Task: estimate the hybrid DFT (HSE06) result for a Nb-on-Mg substitution (Nb_Mg) in chalcopyrite MgSiP2 (1/10 substitution).
Answer: calculated widest gap near the Fermi level 0.896 eV, calculated gap between filled and empty levels 0.346 eV, net spin moment of the cell 1 μB and largest spin moment on one atom 0.636 μB
When undoped MgSiP2 (chalcopyrite, I-42d) is measured, the band gap is 2.34 eV (UV-vis-NIR transmittance).

Q: What does DFT (r2SCAN) give for a Sn-on-Ga substitution (Sn_Ga) in intermetallic Sr3Ir4Ga4 in I-42m, no. 121 (1/12 substitution)?
A: The substitution energy is 0.3 eV.

Task: estimate the DFT (r2SCAN) result for the intermetallic Fe2Pt (0 0 1) surface in I4_1/amd, no. 141 (5.6 Å thick).
Answer: work function 4.5 eV

Task: estimate the HSE06+D3 result for ScSbS3 in P21/m.
Answer: calculated band gap 1.3 eV

Q: What does DFT-PBEsol give for a neutral O interstitial in BaCaGa in P4/nmm (24-atom cell)?
A: The density of states within about 0.4 eV of the Fermi level is 1.153 states/eV per atom.

Q: What does vdW-DF-cx give for a Rh-on-Ru substitution (Rh_Ru) in B2 RuTi (1/16 substitution) (remark: doubtful: it includes the strain energy of another functional's geometry)?
A: The substitution energy is -0.1 eV.

Q: What does DFT-PBEsol give for a Br-on-Cl substitution (Br_Cl) in RbGeF2Cl in P2_1/m, no. 11 (1/6 substitution)?
A: The substitution energy is 0.3 eV.

Q: What does r2SCAN+D3(BJ) give for a 2D slab of ZrTe2 (zirconium telluride) in R-3m, no. 166 (layer count 4) (remark: doubtful)?
A: The work function is 5.0 eV.

Task: estimate the SevenNet-0 (machine-learned potential) result for MgGe2O5 in Pbam, no. 55.
Answer: volume 10 Å³ per atom

Task: estimate the evGW0@r2SCAN result for a neutral Cs-on-K antisite defect (Cs_K) in Cs2KRhF6 (cesium potassium rhodium fluoride) in Fm-3m, no. 225 (40-atom supercell).
Answer: calculated widest gap near the Fermi level 6.549 eV and calculated gap between filled and empty levels 6.549 eV

Q: What does DFT (r2SCAN) give for a thin film exposing the (100) face of intermetallic YIn6 (approximately 10 Å thick, with Sn on the outermost In sites)?
A: The density of states within about 0.2 eV of the Fermi level is 0.460 states/eV per atom.

Task: estimate the PBEsol+DMFT result for a (1 0 0) slab of LaRu2Ge2 (lanthanum ruthenium germanide) in I4/mmm, no. 139 (6.4 Å thick).
Answer: largest lasting moment of a d shell in the paramagnet 0.163 μB, largest instantaneous moment of a d shell 1.499 μB and mass enhancement of the quasiparticles 1.159

Q: What does DFT (r2SCAN) give for Sc5SeS5 in P-1, no. 2?
A: The lattice constant a is 5.249 Å, the lattice constant b is 6.403 Å, the lattice constant c is 7.417 Å, the density is 3.568 g/cm³, the mean distance to the nearest neighbour is 2.574 Å and the shortest distance between two atoms is 2.531 Å.

Q: What does DFT-PBEsol give for a thin film exposing the (0001) face of intermetallic Pt2Cu (approximately 13 Å thick, with Au on the outermost Pt sites)?
A: The calculated band gap is 0.0 eV.

Q: What does PET-OMat-S (machine-learned potential) give for Ta4TiV3Fe4 in P2/m?
A: The shear modulus (Hill average) is 71.73 GPa, the Young's modulus (Hill average) is 191.3 GPa, the highest zone-centre vibration of the computed cell is 388.9 cm⁻¹, the energy of mixing from TaVFe and TaTiFe in the Imma structure is 6.130 meV/atom, the Poisson's ratio (Hill average) is 0.333 and the longitudinal speed of sound in a polycrystal is 5.061 km/s.

Q: What does rVV10 give for a 2D slab of SnPO3F in P2_1/c, no. 14 (1L)?
A: The cleavage energy is 0.4 J/m².

Q: What does r2SCAN+rVV10 give for Cd2SnO4 (cadmium tin oxide) in C2/m, no. 12?
A: The formation energy is -1.5 eV per atom.

Q: What does r2SCAN+SOC give for the fluorite-type Al2Au (3 1 1) surface (5.4 Å thick)?
A: The work function is 4.5 eV.

Task: estimate the DFT (LDA) result for BaRu2BP in I4mm.
Answer: density of states within about 0.4 eV of the Fermi level 0.334 states/eV per atom

Task: estimate the DFT (r2SCAN) result for a Ti-on-Hf substitution (Ti_Hf) (site 2 of 2) in Hf5NbN6 (hafnium niobium nitride) in R32, no. 155 (1/20 substitution).
Answer: lattice constant a 5.386 Å, lattice constant c 16.29 Å, mean distance from the doped site to its 6 nearest neighbours 2.223 Å and change in volume per atom -0.705 %

Task: estimate the DFT (r2SCAN) result for a neutral Se self-interstitial (Se_i) in KCsSeF6 in P312, no. 149 (27-atom supercell).
Answer: largest shift of a host atom 0.428 Å

Q: What does MACE-MPA-0+D3(BJ) (machine-learned potential) give for HgB2C8N8 in P-3m1, no. 164?
A: The formation energy is 0.3 eV per atom.

Task: estimate the LDA (VWN) result for Ba2NH in P-3m1, no. 164.
Answer: calculated band gap 1.4 eV

Q: What does hybrid DFT (HSE06) give for a neutral As self-interstitial (As_i) in Al2In2AsSb3 in P1, no. 1 (32 atoms per supercell, pure elements as reference)?
A: The formation energy is 1.9 eV.

Task: estimate the DFT-PBEsol result for a neutral missing Zr atom (v_Zr) (3-fold site) in Zr4GaN3 (zirconium gallium nitride) in P6_3/mmc, no. 194 (48-atom supercell).
Answer: density of states within about 0.4 eV of the Fermi level 0.316 states/eV per atom

Task: estimate the DFT (r2SCAN) result for Ca4GeTe5 in I4/mmm, no. 139.
Answer: refractive index at 193 nm 1.693 and extinction coefficient at 193 nm 1.994

Q: What does r2SCAN+D3(BJ) give for the (100) surface of FrNa2AsS4 in I-42m (3.6 Å film)?
A: The calculated smallest direct gap is 2.558 eV.

Q: What does DFT (r2SCAN) give for a Si-on-Al substitution (Si_Al) in intermetallic TiAuAl in I4mm, no. 107 (1/9 substitution)?
A: The substitution energy is 0.4 eV.

Task: estimate the DFT-PBEsol result for a neutral missing O atom (Va_O) (4-fold site) in VKS2O8 in R-3, no. 148 (36 atoms per supercell, pure elements as reference).
Answer: formation energy 2.6 eV

Task: estimate the BEEF-vdW result for a Hg-on-Li substitution (Hg_Li) in Cu2Li2TeO6 in C2/m, no. 12 (1/8 substitution) (remark: doubtful: it includes the strain energy of another functional's geometry).
Answer: substitution energy 4.5 eV

Q: What does PET-OMAD-S (machine-learned potential) give for KAuC2 (potassium gold carbide) in P4/mmm, no. 123?
A: The volume is 23 Å³ per atom.

Q: What does DFT (LDA) give for a (1 0 0) slab of Cu8Ge (copper germanide) in I4/mmm, no. 139 (15.3 Å thick) (remark: doubtful: it includes the strain energy of another functional's geometry)?
A: The surface energy is 1.8 J/m².